Computed values

crystal; symmetry; system; method; remark; result; measured
hexagonal Na₈InHg₃Pb₄; P6̄m2; +3% biaxial strain in the (0001) plane; DFT (LDA); -; mean atomic volume 27.6 Å3/atom; -
orthorhombic MoSb₂; Pnnm; -; DFT (LDA); -; mean atomic volume 22.9 Å3/atom; -
orthorhombic Li₂GeO₃; Cmc2₁; -0.8% biaxial strain in the (001) plane; HSE06@PBE; -; calculated energy gap 5.59 eV; unstrained Li2GeO3 (Cmc21): optical gap 6.0 eV
TlI; -; 2D sheet; PBE0@PBE; -; ionization energy 6.04 eV; -
hexagonal Ga₂AlN₃; P6₃mc; -; PET-MAD-S 1.6 (machine-learned potential); -; mean atomic volume 11.1 Å3/atom; -
tetragonal Sr₂AlNbO₆; P4/mmm; -; DFT-PBEsol; doubtful; electron effective mass m* 0.40 mₑ; -
trigonal TiSiO₄; P3̄m1; at 8 GPa; DFT-PBE; -; electron effective mass m* 1.25 mₑ; -
rhombohedral Ba₂BiTaO₆; -; +0.8% biaxial strain in the (0001) plane; DFT-PBEsol; -; "a 6.121 angstrom; unit-cell parameter c 14.47 angstrom; crystallographic density D_x 8.069 g/cm^3; average nearest-neighbor distance 2.172 angstrom; shortest Bi–X distance (X in the first shell) 2.348 angstrom; longest Bi bond length in the first coordination shell 2.348 angstrom"; -
rhombohedral CaPbPt₃O₈; R3m; -; DFT (LDA); -; "crystallographic density D_x 9.110 g/cm^3; average nearest-neighbor distance 2.061 angstrom; a 6.250 angstrom; unit-cell parameter c 15.53 angstrom; mean bond length between the Pb site and its 6 nearest neighbours 2.443 angstrom"; -
tetragonal Cs₄LiFeBr₈; P4/mmm; -; PET-OMat-S (machine-learned potential); without LO-TO splitting; highest Γ-point phonon frequency 304 cm⁻¹; -
ReSTe; P-6m2; -; DFT-PBEsol; -; N(E) within ~0.2 eV of E_F 0.842 states/eV per atom; -
cubic Cs₂AuAgCl₆; Fm3̄m; -; PET-OMat-S (machine-learned potential); -; mean atomic volume 28.3 Å3/atom; volume 28.53 Å³/atom (diffraction)
tetragonal ordered HgBr₀.₅I₀.₅; I4mm; +3% biaxial strain in the (110) plane; SevenNet-0 (machine-learned potential); -; "strain energy 5.413 meV per atom; average in-plane stress (tensile positive) 0.677 GPa"; -
GaSb; -; on the lattice of AlSb; PET-MAD-S 1.6 (machine-learned potential); -; bulk elastic modulus 43 GPa; unstrained GaSb (F-43m): bulk modulus 56 GPa (polycrystal, 298 K)
cubic TcN; Pm3̄m; at 1.5 GPa; MACE-MPA-0 (machine-learned potential); -; mean atomic volume 11.0 Å3/atom; -
cubic ZrOSe; F4̄3m; -; PBE0@PBE; -; calculated energy gap 3.04 eV; -
rhombohedral InCu₃O₂; R3̄m; +3.6% biaxial strain in the (0001) plane, other dimensions held; DFT-PBEsol; -; wavenumber of the lowest-lying optical phonon at the Brillouin zone centre (negative if imaginary) 33.90 cm⁻¹; -
GeSc2SeTe3; R3m; -; rev-vdW-DF2; -; N(E) within ~0.2 eV of E_F 0.253 states/eV per atom; -
orthorhombic AlTaO₄; Cmc2₁; -; DFT-PBE; -; "crystallographic density D_x 6.143 g/cm^3; average nearest-neighbor distance 1.851 angstrom; a 3.635 angstrom; lattice constant b 16.12 angstrom; unit-cell parameter c 5.018 angstrom; mean bond length between the Al site and its 6 nearest neighbours 2.091 angstrom"; AlTaO4 (alumotantite, Pbcn): density 7.47 g/cm³
Ba2TiZrO6; P4/mmm; at 12 GPa; HSE03; -; calculated energy gap 3.11 eV; Ba2TiZrO6 (alloy, Pm-3m) at ambient pressure: band gap 3.3 eV (diffuse reflectance)
orthorhombic Pb₂ZrHfO₆; Pmm2; +1.6% uniaxial strain along [001]; DFT-PBE; -; mean atomic volume 14.8 Å3/atom; -
MoReS₄; -; 2D sheet, -1.5% biaxial strain in its plane; r²SCAN+SOC; -; N(E) within ~0.2 eV of E_F 0.416 states/eV per atom; -
ferroelectric NaNO₂; -; -0.8% uniaxial strain along [001]; HSE06@PBE; -; calculated energy gap 4.40 eV; unstrained NaNO2 (Imm2): optical gap 3.22 eV (77 K, optical absorption onset)
monoclinic HfSn₃O₈; P2; -; SCAN; doubtful: it includes the strain energy of another functional's geometry; enthalpy of formation -2.40 eV/atom; -
hexagonal Ir₂Cu₃Al₃; P6̄m2; -; MACE-MPA-0 (machine-learned potential); -; mean atomic volume 14.8 Å3/atom; -
3C-SiC; -; +1% uniaxial strain along [001]; DFT-r2SCAN; -; "crystallographic density D_x 3.207 g/cm^3; average nearest-neighbor distance 1.889 angstrom; shortest Si–X distance (X in the first shell) 1.889 angstrom; longest Si bond length in the first coordination shell 1.889 angstrom; mean ε_trans -0.237 %"; unstrained SiC (3C, F-43m): density 3.21 g/cm³
rhombohedral AgGaOS; R3m; -; MACE-MPA-0 (machine-learned potential); without LO-TO splitting; highest Γ-point phonon frequency 363 cm⁻¹; -
hexagonal WS₃; P6/mmm; -; DFT-r2SCAN; doubtful: it includes the strain energy of another functional's geometry; enthalpy of formation -0.09 eV/atom; -
monoclinic In₂GaAl₃P₆; Cm; -; DFT (LDA); -; harmonic mean of the directional hole effective masses 0.336 mₑ; -
orthorhombic PbNi₂O₃; Cmmm; at 6 GPa; DFT-r2SCAN; -; "N(E) within ~0.2 eV of E_F 0.402 states/eV per atom; electron spin polarization in an energy window around E_F -35.82 %; largest on-site spin moment 0.558 μ_B"; -
monoclinic Sc₅AlN₆; C2/m; +1% biaxial strain in the (001) plane; DFT-PBE; -; mean atomic volume 11.2 Å3/atom; -
orthorhombic Ba₂TiSnO₆; Amm2; -; DFT-PBEsol; -; calculated direct gap E_g,dir 2.665 eV; -